First-principles data

## rhombohedral Sb2S3 in R-3m, rhombohedral, -0.5% biaxial strain in the (0001) plane
rVV10 results
volume per atom: 25.0 Å³ per atom
expt.: unstrained Sb2S3 (Pnma): volume = 24.37 Å³/atom (diffraction)

## rhombohedral Bi3SbS3Te3 in R3m, rhombohedral
r2SCAN results
remark: doubtful: the k-points may have missed a band edge, or a crossing of bands
calculated band gap: 0.58 eV

## Hg2SeTe in P-4m2
PET-OMat-S+D3(BJ) (machine-learned potential) results
volume per atom: 32.3 Å³ per atom

## orthorhombic LiSbO2 in Pmma, orthorhombic, +3% biaxial strain in the (001) plane
HSE06@PBE results
calculated band gap: 2.40 eV